Calculated properties

| crystal | symmetry | system | theory | remark | result | experimental value |
|---|---|---|---|---|---|---|
| Pb2Sn2HgS5 | R3m | - | r2SCAN | - | calculated band gap 0.4 eV | - |
| VSe | P6_3/mmc | (0001) in-plane biaxial strain of +1% | TASK | not the ground state | magnetic moment 1.5 μB per atom | - |
| ScPd6Ge2 | P-62m | - | r2SCAN | - | formation energy -0.6 eV per atom | - |
| GaAl4P4Bi | R3m | - | PET-OMAD-S (machine-learned potential) | - | bulk modulus 71 GPa | - |
| hexagonal LiO | P6_3/mmc | - | MACE-MPA-0 (machine-learned potential) | - | shear modulus (Hill average) 49.20 GPa; Young's modulus (Hill average) 122.6 GPa; elastic constant C11 161.4 GPa; elastic constant C12 57.97 GPa; elastic constant C13 28.70 GPa; elastic constant C33 170.3 GPa | - |
| V2Se3SH2 | Cm | - | rev-vdW-DF2 | - | formation energy -0.6 eV per atom | - |
| RbBrCl2 | R-3m | (0001) in-plane biaxial strain of -1% | HSE06 | - | strain normal to the (0001) plane 0.420 % | - |
| epsilon-NbN | - | under 3 GPa pressure | HSE06 | - | calculated band gap 0.0 eV | NbN (Fm-3m) at ambient pressure: band gap = 0 eV (a metal, no gap) |